Computed values

| Compound | Space group | System | measured | Functional | Remark | Result |
|---|---|---|---|---|---|---|
| platinum selenide (Pt<sub>3</sub>Se<sub>2</sub>) | R32, no. 155 | - | - | DFT (r2SCAN) | - | density ρ 13.12 g cm⁻³; average nearest-neighbor distance ⟨d<sub>NN</sub>⟩ 2.523 Å; lattice parameter a 6.441 Å; c-axis lattice parameter 7.857 Å; average of the 8 shortest interatomic distances from the Pt site 2.677 Å |
| potassium iridium telluride (KIrTe<sub>2</sub>) | R-3m, no. 166 | - | - | hybrid DFT (HSE06) | - | density ρ 7.189 g cm⁻³; average nearest-neighbor distance ⟨d<sub>NN</sub>⟩ 2.892 Å; lattice parameter a 4.089 Å; c-axis lattice parameter 23.29 Å; average of the 3 shortest interatomic distances from the Te site 2.686 Å |
| Mn3Co4Pd | P-4m2 | - | - | DFT (r2SCAN) | doubtful | density ρ 8.379 g cm⁻³; average nearest-neighbor distance ⟨d<sub>NN</sub>⟩ 2.537 Å; c-axis lattice parameter 7.462 Å |
| indium zinc vanadium fluoride (InZnVF<sub>6</sub>) | P312, no. 149 | alternating spin-up and spin-down (10-11) planes | - | DFT (r2SCAN) | - | density ρ 3.965 g cm⁻³; average nearest-neighbor distance ⟨d<sub>NN</sub>⟩ 2.049 Å |
| V-Ni compound VNi<sub>7</sub> | I4/mmm, no. 139 | - | - | DFT (PBEsol) | - | density ρ 9.094 g cm⁻³; average nearest-neighbor distance ⟨d<sub>NN</sub>⟩ 2.447 Å; lattice parameter a 3.493 Å; c-axis lattice parameter 13.82 Å; average of the 12 shortest interatomic distances from the Ni site 2.462 Å |
| zirconium platinum boride (Zr<sub>2</sub>Pt<sub>6</sub>B) | Fm-3m, no. 225 | - | - | DFT (r2SCAN) | - | density ρ 16.02 g cm⁻³; average nearest-neighbor distance ⟨d<sub>NN</sub>⟩ 2.314 Å; lattice parameter a 8.269 Å; average of the 12 shortest interatomic distances from the Zr site 2.925 Å |
| barium rhodium phosphide (BaRh<sub>2</sub>P<sub>2</sub>) | I4/mmm, no. 139 | - | a = 3.939, c = 12.576 Å (ThCr2Si2-type tetragonal, ceramic, 300 K, powder XRD) | DFT (r2SCAN) | - | density ρ 6.787 g cm⁻³; average nearest-neighbor distance ⟨d<sub>NN</sub>⟩ 2.553 Å; lattice parameter a 3.939 Å; c-axis lattice parameter 12.78 Å; average of the 4 shortest interatomic distances from the P site 2.345 Å |
| F2 Hf1 O6 P2 | P-3m1, no. 164 | - | - | r²SCAN+D3(BJ) | - | density ρ 4.270 g cm⁻³; average nearest-neighbor distance ⟨d<sub>NN</sub>⟩ 1.560 Å; lattice parameter a 5.410 Å; c-axis lattice parameter 5.744 Å; average of the 6 shortest interatomic distances from the Hf site 2.040 Å |